First-principles data

Compound; Symmetry; System; Theory; Remark; Volume [Å³ per atom]; measured
Ca4N2HBr; R-3m, rhombohedral; -; PET-OMat-S+D3(BJ) (machine-learned potential); -; 17.7; -
Rh4Au2Ni5; P-1, triclinic; -; HSE06 hybrid DFT; doubtful: the cell isn't fully relaxed; 13.7; -
Sc3CuAu; P2/m, monoclinic; -; DFT (PBEsol); -; 20.3; -
TiFe2CoNi; P4mm; -; PET-OMat-S (machine-learned potential); -; 12.4; -
Cu2ZnSnS4; Fmm2; -; PET-MAD-S 1.6 (machine-learned potential); -; 19.9; Cu2ZnSnS4 (I-4): volume 20.02 Å³/atom (293 K, diffraction)
In5GaP5As; Pmm2, orthorhombic; -; GFN1-xTB (tight binding); -; 25.9; -
Ir8Ni3; C2/m; +0.75% uniaxial strain along [001]; r2SCAN meta-GGA; -; 13.4; -
Sr2CdAsSb; Cmc2_1, orthorhombic; -; PET-OMat-S (machine-learned potential); -; 32.1; -
L12 VRh3; -; +0.8% biaxial strain in the (111) plane; DFT (PBEsol); -; 13.4; unstrained VRh3 (Pm-3m): volume 13.55 Å³/atom (diffraction)
Sn2GeTeSe3; P1, triclinic; P1 order with 46% unlike pairs; PET-OMat-S (machine-learned potential); -; 28.4; -
Mo2AlN; P63/mmc; -1% biaxial strain in the (11-20) plane; r2SCAN meta-GGA; -; 12.7; -
SrHOCl; P3m1; -; DFT (PBEsol); -; 18.0; -
Sr2PtAuGa12; I4/mmm; +2% biaxial strain in the (100) plane; PET-OMat-S (machine-learned potential); -; 21.1; -
CsAuHgTe2; Cmme; -; r2SCAN meta-GGA; -; 38.0; -
Ba2TiRuO6; P4/mmm, tetragonal; P4/mmm order with 33% unlike pairs; r2SCAN meta-GGA; -; 12.7; -
N; P-1; at 1 GPa; rev-vdW-DF2; -; 17.7; -
BaPtZnGa2; I-4m2, tetragonal; -; r2SCAN meta-GGA; -; 21.9; -
PtCuAl6; P4/mmm; -; PET-OMat-S (machine-learned potential); -; 15.3; -
MgBe4SSe4; R3m, rhombohedral; +3% biaxial strain in the (10-10) plane; DFT (PBEsol); -; 18.7; -
BaAg2Ge3; P6/mmm; -; r2SCAN meta-GGA; -; 22.3; -
Ir4PtNi; Pm, monoclinic; -; r2SCAN meta-GGA; -; 14.0; -
WMn2B4; Immm, orthorhombic; +1.5% biaxial strain in the (010) plane; DFT (PBEsol); -; 8.5; -
rhombohedral BiAlO3; R3c; -1.2% uniaxial strain along [11-20]; DFT (PBEsol); -; 10.9; -
Ru; Pm-3n, cubic; -; DFT-LDA; -; 13.5; Ru (P63/mmc): volume 13.55 Å³/atom (diffraction)
MnPdNi; C2/m, monoclinic; at 5 GPa; r2SCAN meta-GGA; -; 13.0; -
Rh2Pt2Ni3Al7; P4/mmm, tetragonal; -; MACE-MPA-0 (machine-learned potential); -; 13.2; -
CdSiN2; I-42d, tetragonal; +2.4% biaxial strain in the (001) plane; r2SCAN meta-GGA; -; 12.0; -
NbS; P4/nmm, tetragonal; -; SevenNet-0 (machine-learned potential); -; 16.4; NbS (P-6m2): volume 15.55 Å³/atom (diffraction)
Cs2Ge2Se5; P2_1/c, monoclinic; -; DFT (PBEsol); -; 37.4; -
1T-HfTe2; P-3m1; -; optB88-vdW; -; 31.7; -
ordered CuCo2Sn0.75Si0.25; R-3m, rhombohedral; at 4 GPa; PET-OMat-S (machine-learned potential); -; 12.3; -
ordered Ba0.5Sr0.5Cr2O4; P-31m, trigonal; -; PET-OMat-S (machine-learned potential); -; 15.7; -